{"compound": "TlIr2Mn4Te2", "space_group": "I4/mmm", "method": "r2SCAN", "heat of formation [eV atom⁻¹]": -0.43}
{"compound": "calcite-type aluminium orthoborate", "method": "HSE06", "calculated minimum direct band gap [eV]": 8.05}
{"compound": "B2 RuHf", "space_group": "Pm-3m", "method": "r2SCAN", "volume per atom [Å³ per atom]": 16.9, "expt.": "volume = 16.77 Å³/atom (diffraction)"}
{"compound": "ZrFeF6", "space_group": "Immm", "method": "r²SCAN+U", "volume per atom [Å³ per atom]": 16.9}
{"compound": "full-Heusler AlMnCo2", "method": "PBE", "net spin moment [Bohr magnetons per atom]": 1.00, "expt.": "saturation moment per atom = 1.002 μB (polycrystal, 4.2 K, magnetisation at 70 kOe)"}
{"compound": "Be2CoS3", "space_group": "I-4m2", "system": "double counting: following, kelvin: 600", "method": "PBEsol+DMFT at 600 K, paramagnetic", "DMFT spectral gap in the paramagnetic state [eV]": 2.5, "largest long-time local moment (z component, paramagnetic DMFT) [μB]": 2.7, "largest equal-time local moment ⟨m_z²⟩^(1/2) from dynamical mean-field theory (DMFT) [μB]": 2.80}
{"compound": "MnCoLaO6", "space_group": "P312", "method": "r²SCAN+U", "heat of formation [eV atom⁻¹]": -1.98}
{"compound": "AlFeO3", "space_group": "R3c", "method": "r²SCAN+U", "maximum local magnetic moment [μB]": 3.92, "saturation magnetization [T]": 0.00, "energy of the lowest non-ferromagnetic order relative to the ferromagnetic state [meV per magnetic atom]": -138, "expt.": "AlFeO3 (orthorhombic, Pna21): saturation moment per atom = 0.08 μB (powder, approximate, spontaneous magnetization per Fe)"}
{"compound": "α-manganese monoarsenide", "method": "r2SCAN", "maximum local magnetic moment [μB]": 3.73, "saturation magnetization [T]": 1.23, "Fermi-level spin polarization magnitude [%]": 7, "energy of the lowest non-ferromagnetic order relative to the ferromagnetic state [meV per magnetic atom]": 75, "expt.": "ordered moment = 3.5 μB (NiAs type, powder, for Mn, 130 K, magnetic form factor extrapolated to zero scattering vector, neutron diffraction), saturation magnetisation = 1.09 T (low temperature, T to 0 K)"}
{"compound": "Co2KS2", "space_group": "I4/mmm", "method": "r2SCAN", "remark": "the magnetic order is undecided", "maximum local magnetic moment [μB]": 2.20, "saturation magnetization [T]": 0.00, "Fermi-level spin polarization magnitude [%]": 0.0, "energy of the lowest non-ferromagnetic order relative to the ferromagnetic state [meV per magnetic atom]": -1}
{"compound": "SrSiO4H2", "space_group": "P4bm", "method": "r2SCAN", "heat of formation [eV atom⁻¹]": -2.40}
{"compound": "MnCo2Se3", "space_group": "I-4m2", "method": "r2SCAN", "net spin moment [Bohr magnetons per atom]": 0.00}
{"compound": "MnPrSiH", "space_group": "P4/nmm", "method": "r2SCAN", "density [g/cm^3]": 5.62, "energy above the convex hull of competing phases [meV/atom]": -26, "electronic density of states at the Fermi level N(EF) [per eV per atom]": 0.02}
{"compound": "MnYAsO", "space_group": "I4mm", "method": "r²SCAN+rVV10", "maximum local magnetic moment [μB]": 3.77, "saturation magnetization [T]": 0.00, "Fermi-level spin polarization magnitude [%]": 0.0, "energy of the lowest non-ferromagnetic order relative to the ferromagnetic state [meV per magnetic atom]": -457}
{"compound": "La2NiO4", "space_group": "I4/mmm", "method": "r²SCAN+U", "net spin moment [Bohr magnetons per atom]": 0.00}
{"compound": "Co2Mn3Si3", "space_group": "P6_3/mcm", "method": "r2SCAN", "volume per atom [Å³ per atom]": 11.9}
{"compound": "La2Cu3Ni2O8", "space_group": "I4/mmm", "method": "r2SCAN", "density [g/cm^3]": 6.92, "energy above the convex hull of competing phases [meV/atom]": 103, "atomization energy per atom [eV atom⁻¹]": 5.20, "electronic density of states at the Fermi level N(EF) [per eV per atom]": 0.38}
{"compound": "PtFe6MnN2", "space_group": "I4/mmm", "method": "r2SCAN", "heat of formation [eV atom⁻¹]": -0.21}
{"compound": "Fe2Ba3O5Br2", "space_group": "I4/mmm", "method": "r2SCAN", "net spin moment [Bohr magnetons per atom]": 0.00}
{"compound": "MnLaSbO", "space_group": "P4/nmm", "method": "PBE", "maximum local magnetic moment [μB]": 3.61, "saturation magnetization [T]": 0.00, "energy of the lowest non-ferromagnetic order relative to the ferromagnetic state [meV per magnetic atom]": -357, "expt.": "ordered moment = 3.45 μB (for Mn, 1.5 K, neutron powder diffraction)"}
{"compound": "strontium dihydroxide", "space_group": "Pnma", "method": "HSE06", "calculated electronic band gap [eV]": 5.92}
{"compound": "Al5Co4Mn6", "space_group": "I4/mmm", "method": "r2SCAN", "density [g/cm^3]": 6.23, "atomization energy per atom [eV atom⁻¹]": 4.06, "electronic density of states at the Fermi level N(EF) [per eV per atom]": 0.332}
{"compound": "Mn4La3As3O4", "space_group": "P4/mmm", "method": "r²SCAN+rVV10", "volume per atom [Å³ per atom]": 18.6}
{"compound": "infinite-layer CuSrO2", "space_group": "P4/mmm", "method": "r2SCAN", "volume per atom [Å³ per atom]": 13.2}
{"compound": "ZnYAsO", "space_group": "R-3m", "method": "r2SCAN", "heat of formation [eV atom⁻¹]": -2.03}
{"compound": "Mn4AsCl5", "space_group": "I4_1/amd", "method": "r²SCAN+U", "heat of formation [eV atom⁻¹]": -1.24}
{"compound": "CuNi3O4", "space_group": "P4/mmm", "method": "r2SCAN", "heat of formation [eV atom⁻¹]": -1.01}
{"compound": "GaSr2BaO4F", "space_group": "I4/mcm", "method": "r2SCAN", "net spin moment [Bohr magnetons per atom]": 0.00}
{"compound": "SnGaNi2Mn5", "space_group": "P3m1", "method": "r2SCAN", "heat of formation [eV atom⁻¹]": -0.16}
{"compound": "Th2CBr", "space_group": "P6_3/mmc", "method": "r2SCAN", "net spin moment [Bohr magnetons per atom]": 0.00}
{"compound": "Co5Si2", "space_group": "C2/m", "method": "r2SCAN", "net spin moment [Bohr magnetons per atom]": 0.99}
{"compound": "iron(III) tellurate", "space_group": "P4_2/mnm", "method": "r²SCAN+U", "density [g/cm^3]": 5.72, "energy above the convex hull of competing phases [meV/atom]": -97}